## Bi<sub>2</sub>ZnCdK<sub>2</sub> (space group P-6m2), (11-20) face, 9.6-Å-thick slab
GGA-PBE results
ionization potential: 3.8 eV

## TaHfC<sub>2</sub> (space group P4/mmm), (1 1 0) face, 6.8-Å-thick slab
GGA-PBEsol results
mean nearest-neighbour distance: 2.203 Å
slab thickness between the outermost nuclei: 4.581 Å
shortest interatomic distance d<sub>min</sub>: 2.087 Å

## GaInO<sub>3</sub> (space group R-3), (0001) face, 14.3-Å-thick slab
GGA-PBE results
surface energy σ: 1.0 J/m2

## FeSi-type RuGe, substitutional As impurity at the Ge site, substituted fraction x = 1/16
PET-OMAD-S (machine-learned potential) results
substitution energy: 0.2 eV

## ZrO2 (space group P42/nmc), (100) surface, 7.2 Å film
HSEsol results
theoretical E<sub>g</sub> (direct): 5.095 eV
experiment: ZrO2 (tetragonal, P42/nmc): smallest direct gap 5.87 eV (film, nanostructure, 5 nm layers in Al2O3 nanolaminate, Al2O3 absorption subtracted, optical transmission and reflection)

## SnCu<sub>2</sub>S<sub>3</sub> (space group Cc), substitutional Hg impurity at the Cu site (site 2 of 2), dopant: Hg, 25%
GGA-PBE results
a: 6.877 Å
b lattice parameter: 11.92 Å
c-axis lattice parameter: 6.987 Å
mean dopant-site bond length (CN = 4): 2.616 Å
ΔV/V (per-atom volumes): 9.207 %

## BaCaZr2O6 (space group Imm2), (100) surface, 5.9 Å film
GGA-PBE results
mean nearest-neighbour distance: 2.087 Å
slab thickness between the outermost nuclei: 4.705 Å
shortest interatomic distance d<sub>min</sub>: 1.946 Å

## Bi<sub>2</sub>Rb (space group Fd-3m), substitutional Cd impurity at the Bi site, dopant: Cd, 25%
PW91 results
remark: doubtful
DOS near E<sub>F</sub> (about ±0.4 eV): 0.503 states/eV per atom

## Nb<sub>2</sub>YLaO<sub>8</sub> (space group C2), neutral interstitial La, cell size N<sub>atoms</sub> = 24
GGA-PBE results
remark: doubtful
total spin moment per cell: 0.926 μ_B

## VMnO<sub>4</sub> (space group Cmmm), (1 0 0) face, 9.4-Å-thick slab
LDA results
DOS near E<sub>F</sub> (about ±0.2 eV): 0.486 states/eV per atom
spin polarization ratio near the Fermi energy: -6.79 %
maximum atom-resolved spin moment: 2.541 μ_B

## InAlO3 (space group Cm)
MACE-MPA-0 (machine-learned potential) results
E<sub>form</sub>: -2.3 eV atom⁻¹

## MoSiC<sub>2</sub> (space group R3m), (11-20) face, 9.3-Å-thick slab
GGA-PBE results
surface energy σ: 1.8 J/m2

## Ta<sub>4</sub>ZrC<sub>5</sub> (space group R-3m), substitutional Mn impurity at the Zr site, substituted fraction x = 1/4
GGA-PBE results
a: 3.177 Å
c-axis lattice parameter: 39.07 Å
mean dopant-site bond length (CN = 6): 2.234 Å
ΔV/V (per-atom volumes): -1.279 %

## tetragonal TiPbO<sub>3</sub>, substitutional Nb impurity at the Ti site, +2% biaxial strain in the (001) plane, 1/8 doping
GGA-PBEsol results
a: 3.952 Å
c-axis lattice parameter: 4.041 Å
mean dopant-site bond length (CN = 6): 2.007 Å
ΔV/V (per-atom volumes): 0.219 %

## BaSe2 (space group C2/c)
r²SCAN results
mean atomic volume: 34 Å3/atom
experiment: volume 33.10 Å³/atom (diffraction)

## TiCs<sub>2</sub>BrICl<sub>4</sub> (space group I4mm), (1 0 0) face, 11.1-Å-thick slab
GGA-PBE results
remark: doubtful: it includes the strain energy of another functional's geometry
surface energy σ: 0.0 J/m2

## Al<sub>2</sub>Ga<sub>2</sub>InAs<sub>5</sub> (space group R3m), (11-20) face, 4.1-Å-thick slab
r²SCAN results
electron affinity χ: 3.6 eV

## GeSb<sub>2</sub>Se<sub>4</sub> (space group R3m), two-dimensional (2D) nanosheet, 1L
LDA results
remark: doubtful
ionization potential: 5.7 eV

## ZrNCl (space group R-3m), sheet, 1 layer
vdW-DF-cx results
electron affinity χ: 4.8 eV

## Mn<sub>2</sub>SrBaO<sub>6</sub> (space group P6<sub>3</sub>/mmc)
GGA-PBEsol results
remark: not the ground state
a: 5.537 Å
c-axis lattice parameter: 9.075 Å

## InI, (010) slab, ~12 Å thick, outermost In replaced by K
r²SCAN results
ionization potential: 3.4 eV

## NaC (space group Immm)
GGA-PBE results
mean atomic volume: 18 Å3/atom
experiment: volume 18.05 Å³/atom (diffraction)

## rock-salt MgO, substitutional N impurity at the O site, substituted fraction x = 1/27
GGA-PBE results
a: 4.255 Å
mean dopant-site bond length (CN = 6): 2.143 Å
ΔV/V (per-atom volumes): 0.584 %

## MoGeSi (space group I4mm)
GGA-PBE results
remark: without LO-TO splitting
ω<sub>max</sub>(Γ): 352 1/cm

## beta-Ga2O3 (space group C2/m), (100) surface, 11.9 Å film
GGA-PBEsol results
electron affinity χ: 4.9 eV
experiment: electron affinity 4 eV (single crystal, (100) face, photoemission spectroscopy)

## HfGeO4 (space group P21/c)
MACE-MPA-0+D3(BJ) (machine-learned potential) results
incompressibility: 194 GPa
experiment: HfGeO4 (I41/a): bulk modulus 242 GPa (high-pressure angle-dispersive powder X-ray diffraction)

## MgMn (space group Pm-3m), Cu substituting for Mn, 1 in 16
GGA-PBEsol results
DOS near E<sub>F</sub> (about ±0.4 eV): 0.876 states/eV per atom
spin polarization ratio near the Fermi energy: -3.49 %
total spin moment per cell: 4.043 μ_B
maximum atom-resolved spin moment: 3.464 μ_B

## Na2Li2Ba3SrH12 (space group P-4m2)
GGA-PBE results
mean atomic volume: 14 Å3/atom

## ordered Cd<sub>0.5</sub>Hg<sub>0.5</sub>S (space group Pca2<sub>1</sub>), (1 0 0) face, 3.6-Å-thick slab
LDA results
ionization potential: 5.8 eV

## Al<sub>2</sub>CuTi (space group Pmn2<sub>1</sub>), (1 0 0) face, 8.2-Å-thick slab
PET-OMAD-S (machine-learned potential) results
surface energy σ: 1.7 J/m2

## Al<sub>2</sub>Na<sub>2</sub>K<sub>4</sub>As<sub>3</sub>P (space group Cm)
PET-OMat-S (machine-learned potential) results
mean atomic volume: 27 Å3/atom

## willemite-II Si<sub>3</sub>N<sub>4</sub>, substitutional O impurity at the N site, dopant: O, 6.25%
HSE results
theoretical largest spacing between adjacent energy levels near the Fermi level: 5.028 eV
theoretical HOMO-LUMO energy gap ΔE<sub>HL</sub>: 0.000 eV
experiment: undoped Si3N4 (amorphous): band gap 5.0 eV (298 K)